Within DFT (r2SCAN), SnCd4Se4Te (R3m) is found to have a calculated band gap of 0.00 eV.

HfS6Zr2 (R-3) was studied in DD-r2SCANH, where its calculated band gap equals 1.93 eV.

Within MACE-MPA-0 (machine-learned potential), La2LiNbO6 (R3) (remark: without LO-TO splitting) is found to have a highest zone-center phonon of 706 cm-1.

K3Ag2AuF6 (C2/m) was studied in DFT (r2SCAN), where its volume equals 21.1 Å³/atom.

Within optB88-vdW, Bi2GeS2Te2 (R3m) is found to have a formation energy of -0.36 eV/atom.

AuCuNi4Sn2 (Amm2) was studied in DFT (r2SCAN), where its electron-phonon coupling constant λ equals 0.304 and its electrons' mean free path at 300 K equals 7.579 nm.

Within HSEsol, ZrSe2 (zirconium(IV) selenide) (R-3m) (+1.5% biaxial strain parallel to (0001)) is found to have a calculated smallest direct gap of 1.835 eV. When unstrained ZrSe2 (P-3m1) is measured, the smallest direct gap is 1.61 eV.

Within DFT (r2SCAN), GeHfRu2 (P4/mmm) is found to have a volume of 15.0 Å³/atom.

Within DFT (PBEsol), AuLa2Pt (Amm2) is found to have a bulk modulus of 84 GPa.

Within SCAN, Al2Co3Ge (P4/mmm) is found to have a magnetic moment of 0.28 μB/atom.

Within DFT (r2SCAN), Li5AgCu4 (Cmmm) is found to have a calculated band gap of 0.00 eV.

Within HSE03, Al2AuPdTa2 (C2/m) is found to have a density of states within about 0.2 eV of the Fermi level of 0.469 states/eV per atom, a shear modulus (Hill average) of 103.4 GPa, a Young's modulus (Hill average) of 262.9 GPa, a Poisson's ratio (Hill average) of 0.271, a longitudinal speed of sound in a polycrystal of 5.120 km/s and a transverse speed of sound in a polycrystal of 2.870 km/s.

Within HSE06+D3(BJ), AsTeBr (P63mc) is found to have a calculated band gap of 1.38 eV.

TeO2 (tellurium(IV) oxide) (Fdd2) (under uniaxial strain of +2% in the [010] direction) was studied in hybrid DFT (HSE06), where its longest distance from O to its first shell of neighbours equals 2.129 Å and its mean transverse strain equals -0.664 %.

Within hybrid DFT (HSE06), FeVO4 (iron(III) vanadate) (F222) (keeping the FeNbO4 lattice) is found to have a magnetic moment of 0.00 μB/atom.

Within DFT (r2SCAN), NiPSr (P-6m2) (keeping the SrPtP lattice) (remark: doubtful) is found to have a magnetic moment of 0.09 μB/atom.

Bi2In2Se5 (P-3m1) was studied in DFT (LDA), where its lowest optical phonon at the zone centre (negative if imaginary) equals 31.58 cm⁻¹.

AsGa2P (Cm) was studied in DFT (PBEsol), where its calculated band gap equals 0.90 eV. As measured, AsGa2P (alloy, F-43m) has a band gap of 2.0 eV (300 K).

Within BEEF-vdW, KP2Pt2 (I4/mmm) is found to have a formation energy of -0.46 eV/atom.

AgAu4 (I4/mmm) was studied in DFT (r2SCAN), where its formation energy equals -0.03 eV/atom.

Within DFT (PBEsol), Ge2Li3NaSe8Zn2 (P1) is found to have a hole mass (harmonic mean over directions) of 0.542 m_e, a shear modulus (Hill average) of 13.31 GPa, a Young's modulus (Hill average) of 35.44 GPa, a highest zone-centre vibration of the computed cell of 361.8 cm⁻¹, a Poisson's ratio (Hill average) of 0.331 and a longitudinal speed of sound in a polycrystal of 3.577 km/s.

A15 PdTi3 was studied in AM05 (remark: doubtful: it includes the strain energy of another functional's geometry), where its formation energy equals -0.36 eV/atom.

Cd5Se3Te2 (Immm) was studied in r2SCAN+rVV10 (remark: doubtful: it includes the strain energy of another functional's geometry), where its formation energy equals -0.52 eV/atom.

Within DFT (PBEsol), AlCLuO (R-3m) is found to have a lowest optical phonon at the zone centre (negative if imaginary) of 75.95 cm⁻¹, a mean electronic relative permittivity of 8.575 and a long-wavelength refractive index (mean over directions) of 2.928.

Within DFT (LDA), BeZnTe2 (Pmc21) is found to have a hole mass (harmonic mean over directions) of 0.308 m_e.

Within hybrid DFT (HSE06), orthorhombic germanium(II) sulfide (under uniaxial strain of +0.8% in the [001] direction) is found to have a calculated smallest direct gap of 1.799 eV. As measured, unstrained GeS (Pnma) has a smallest direct gap of 1.59 eV (single crystal, 295 K, photoreflectance).

FeMnRu4Ta2 (I4/mmm) was studied in DFT (PBEsol), where its density equals 12.83 g/cm³, its mean distance to the nearest neighbour equals 2.643 Å, its lattice constant a equals 5.987 Å, its lattice constant c equals 6.332 Å, its mean distance from Mn to its 8 nearest neighbours equals 2.643 Å and its mean distance from Fe to its 8 nearest neighbours equals 2.643 Å.

TaRuP (F-43m) was studied in DFT (PBEsol), where its elastic constant C44 equals 90.47 GPa, its Poisson's ratio (Hill average) equals 0.357, its longitudinal speed of sound in a polycrystal equals 5.471 km/s, its transverse speed of sound in a polycrystal equals 2.583 km/s and its elastic Debye temperature equals 342.0 K.

Within AM05, MgMoN2 (P63/mmc) (at 12 GPa) is found to have a calculated smallest direct gap of 1.661 eV.

Within PBEsol+D3(BJ), Cu2GaInS4 (I-42m) is found to have a calculated smallest direct gap of 0.322 eV.

Within DFT (r2SCAN), NiPtSb2Sc2 (P-4m2) is found to have a volume of 20.2 Å³/atom.

NbW3 (Immm) was studied in DFT (LDA), where its transverse speed of sound in a polycrystal equals 2.794 km/s and its elastic Debye temperature equals 371.3 K.